Simulation summary

| Crystal | Symmetry | Case | Functional | Remark | IP [eV] | experiment |
|---|---|---|---|---|---|---|
| cadmium oxide | - | thin (10-10)-oriented layer, about 12 Å thick, with magnesium in place of the outermost cadmium | DFT (r2SCAN) | - | 5.31 | - |
| CdMg₂O₃ | I4/mmm | (110)-oriented surface, t_film = 6.7 Å | DFT-PBE | - | 4.56 | - |
| ordered Ge₀.₅Si₀.₅O₂ | Pmn2₁ | (100)-oriented surface, t_film = 8.4 Å | rev-vdW-DF2 | - | 7.12 | - |
| copper gallium sulfide | P3m1 | (11-20)-oriented surface, t_film = 5.6 Å | DFT-PBEsol | - | 5.32 | - |
| sphalerite zinc telluride | - | (110)-oriented surface, t_film = 10.9 Å | RPBE+D3(BJ) | - | 5.13 | ionisation energy = 5.75 eV ((110) face) |
| cinnabar CdTe | P3121 | (10-10) surface, 9.1 Å film | HSE06@PBE | - | 5.33 | CdTe (F-43m): ionisation energy = 5.9 eV (photoemission threshold) |
| Ga₂InPAs₂ | P3m1 | (11-20)-oriented surface, t_film = 6.1 Å | DFT (r2SCAN) | - | 5.36 | - |
| PbPdSr₄ | Pmn2₁ | (100)-oriented surface, t_film = 8.0 Å | vdW-DF-cx | - | 1.46 | - |
| ordered MgSe₀.₇₅Te₀.₂₅ | Cm | (010)-oriented surface, t_film = 10.8 Å | DFT-PBEsol | - | 6.03 | - |
| ordered In₀.₆Ga₀.₄P | I-4m2 | (100)-oriented surface, t_film = 8.2 Å | DFT-PBE | - | 5.19 | - |
| SnS2 | Fd-3m | (001) surface, 10.4 Å film | revTPSS | - | 6.00 | SnS2 (2H polytype, hexagonal layered, P-3m1): ionisation energy = 6.44 eV (single crystal, (001) face, 300 K, XPS valence band and secondary electron cut-off) |
| monoclinic hafnium oxide | P2₁/c | (010)-oriented surface, t_film = 7.8 Å | SCAN | - | 3.94 | - |
| ordered InAs₀.₂Sb₀.₈ | I-4m2 | (100)-oriented surface, t_film = 4.7 Å | DFT-PBE | - | 4.81 | - |
| ordered In₀.₅Ga₀.₅N | - | thin (11-20)-oriented layer, approximately 8 Å thick, indexed in the unit cell of the ordered structure | DFT-PBE | - | 5.30 | - |
| ordered In₀.₅Ga₀.₅Se | - | indium-site cadmium (Cd_In) in a sheet, 1-in-9 replacement | hybrid DFT (HSE06) | doubtful | 6.22 | - |
| AlGaInP₃ | Cm | (010)-oriented surface, t_film = 7.9 Å | HSE06@PBE | - | 5.92 | - |